Calculated properties

As measured, Ni0.5Mn0.5Al (alloy, Pm-3m) has a saturation moment per atom of 0.385 μB (4 K, vibrating sample magnetometry). r2SCAN gives tetragonal MnNiAl2 intermetallic in P4/mmm, no. 123 a net spin moment of 0.7 μB/atom.

r2SCAN gives TiAgAu2 in P4/mmm a net spin moment of 0.3 μB/atom.

r2SCAN gives orthorhombic Ni3CrSe2S2 in Cmm2, no. 35 a net spin moment of 0.2 μB/atom.

r2SCAN+rVV10 gives rhombohedral sodium yttrium neptunium selenide (Na4Y3NpSe8) in R-3m, no. 166 a net spin moment of 0.0 μB/atom.

r2SCAN predicts that tetragonal palladium tantalum fluoride (PdTaF6) in I4/mmm, no. 139 has a net spin moment of 0.1 μB/atom.

r2SCAN predicts that orthorhombic LiPdGeO4 in Imma, no. 74 has a net spin moment of 0.0 μB/atom.

r2SCAN+rVV10 gives orthorhombic La5Si2Te2 in Cmce, no. 64 a net spin moment of 0.0 μB/atom.

r2SCAN predicts that orthorhombic Hf6Co2Ir intermetallic in Immm, no. 71 has a net spin moment of 0.0 μB/atom.